Formula; Space group; Case; measured; Functional; Remark; Result
CoAuCu2Sn4; P3m1; at 1.5 GPa; -; PBE; -; volume 19 Å³ per atom
γ′-NiFe3N; -; with the lattice vectors of Fe3PdN; -; LDA; -; "density of states within about 0.2 eV of the Fermi level 1.366 states/eV per atom; spin polarisation near the Fermi level -35.81 %; largest spin moment on one atom 2.042 μB"
Pt2NiCu9; P4/mmm; -3% biaxial strain in the (110) plane, other dimensions held; -; PW91; doubtful; density of states within about 0.4 eV of the Fermi level 0.438 states/eV per atom
orthorhombic Zn2NiLa; Cmmm; +2.4% [010] uniaxial strain; -; PBEsol; -; "longest distance from La to its first shell of neighbours 3.437 Å; mean transverse strain -0.968 %"
trigonal AlScBiN3; P3m1; -; -; PBEsol; -; energy of formation -0.7 eV per atom
monoclinic Pb2SiSe4; P21/c; -; a = 8.567, b = 7.074, c = 13.616 Å (diffraction, on the paper's own axes); r2SCAN; -; "lattice constant a 8.705 Å; lattice constant b 7.303 Å; lattice constant c 13.83 Å; density 6.021 g/cm³; mean distance to the nearest neighbour 2.459 Å; β of the conventional cell 107.9 °"
tetragonal In2AsN; P-4m2; (001) biaxial strain, ε = -1%; -; PBE+D3(BJ); doubtful; density of states within about 0.2 eV of the Fermi level 0.151 states/eV per atom
monoclinic Ta4Fe2Cs2O13; C2/m; -; -; PBE+U; -; volume 15 Å³ per atom
rhombohedral ordered In0.5Ga0.5AlO3; R3; +2% uniaxial deformation along [0001], cell otherwise fixed; -; r2SCAN; -; "mean distance to the nearest neighbour 1.925 Å; shortest distance from O to its first shell of neighbours 1.892 Å; longest distance from O to its first shell of neighbours 2.268 Å"
tetragonal ordered HfGe0.5Si0.5O4; I-4; -; -; LDA; -; mean electron mass 1.20 electron masses
hexagonal boron nitride; -; at 4 GPa; BN (hexagonal, P63/mmc) at ambient pressure: band gap 6.4 eV (approximate); PBE; -; calculated band gap 3.1 eV
orthorhombic AlCd3Pt3As; Pmm2; -; -; LDA; doubtful: it includes the strain energy of another functional's geometry; energy of formation -0.3 eV per atom
tetragonal LaOF; P4/nmm; -3.6% uniaxial strain along [110]; -; PBE+D3; -; calculated band gap 4.5 eV
cubic ordered Si0.125Ge0.875; P-43m; (111) biaxial strain, ε = +0.8%; -; GFN1-xTB (tight binding); -; volume 24 Å³ per atom
orthorhombic InSc2N3; Immm; -; -; PBE; -; volume 12 Å³ per atom
trigonal Ir3Ru4; P3m1; at 6 GPa; -; PBEsol; -; volume 13 Å³ per atom
β-trimagnesium diarsenide; -; (10-10) biaxial strain, ε = +2%; -; PBEsol; -; mean electron mass 0.25 electron masses
tetragonal ordered Al0.5In0.5N; P4/mmm; -; -; PET-OMAD-S (machine-learned potential); -; volume 11 Å³ per atom
rock-salt ScAs; Fm-3m; -; -; BLYP; -; bulk modulus 78 GPa
tetragonal Al2CoRh; P4/mmm; -1.5% [100] uniaxial strain; -; RPBE; -; "density of states within about 0.2 eV of the Fermi level 0.392 states/eV per atom; mean Fermi velocity 3.587 10⁵ m/s; energy relative to the unstrained cell 2.608 meV/atom; uniaxial stress, positive in tension -4.078 GPa"
C40 tantalum disilicide; P6422; -; formation enthalpy -28.5 kcal/mol (hexagonal, 298 K); PET-OMAD-S (machine-learned potential); -; energy of formation -0.6 eV per atom
orthorhombic Ti2SrPbO6; Amm2; with the lattice vectors of BaSrTi2O6; -; mBJ; -; calculated smallest direct gap 3.040 eV
Si5GeN8; Pm; -; -; LAK; doubtful: it includes the strain energy of another functional's geometry; energy of formation -1.1 eV per atom
tetragonal Ru3Sr2BaO9; P4/mmm; -; -; MACE-MPA-0 (machine-learned potential); -; "elastic constant C44 66.16 GPa; Poisson's ratio (Hill average) 0.343; longitudinal speed of sound in a polycrystal 6.123 km/s; transverse speed of sound in a polycrystal 2.997 km/s; elastic Debye temperature 427.6 K"